Task: estimate the rev-vdW-DF2 result for C15 HfCo$_2$.
Answer: spin moment of Hf 0.06 μB and spin moment of Co 0.35 μB

In the lab, LiGaS2 (Pna21) shows a = 6.513, b = 7.863, c = 6.218 Å (orthorhombic Pna21, single crystal, X-ray diffraction, on the paper's own axes).
Q: What does revPBE+D3 give for beta-NaFeO2-type lithium thiogallate?
A: The lattice constant a is 6.454 Å, the lattice constant b is 7.715 Å and the lattice constant c is 6.170 Å.

As measured, PbBi2S4 (Pnma) has a = 11.802, b = 4.076, c = 14.569 Å (diffraction, on the paper's own axes).
Task: estimate the BEEF-vdW result for galenobismutite (PbBi$_2$S$_4$) (remark: it relaxed far from the starting structure).
Answer: lattice constant a 12.462 Å, lattice constant b 4.096 Å and lattice constant c 14.992 Å

In experiments on ErPdSb (F-43m), the Young's modulus is 123 GPa (half-Heusler, polycrystal, PEM).
Q: What does rVV10 give for half-Heusler ErPdSb?
A: The isotropic shear modulus is 40.7 GPa, the isotropic Young's modulus is 106 GPa, the isotropic Poisson's ratio is 0.301, the elastic constant C11 is 135 GPa, the elastic constant C12 is 65.4 GPa and the elastic constant C13 is 65.4 GPa.